{"compound": "ordered Sn0.2Si0.8C", "space_group": "R3m, rhombohedral", "method": "DFT-LDA", "volume [Å³ per atom]": 11.2}
{"compound": "Ge2Sb2S5", "space_group": "Cm, monoclinic", "method": "PET-OMat-S (machine-learned potential)", "volume [Å³ per atom]": 24.4}
{"compound": "AuGa2", "space_group": "Fm-3m, cubic", "method": "DFT (PBE)", "volume [Å³ per atom]": 20.0, "expt.": "volume = 18.57 Å³/atom (diffraction)"}
{"compound": "InAl3N4", "space_group": "Pm", "system": "+1.5% biaxial strain in the (001) plane", "method": "DFT (PBE)", "volume [Å³ per atom]": 12.1}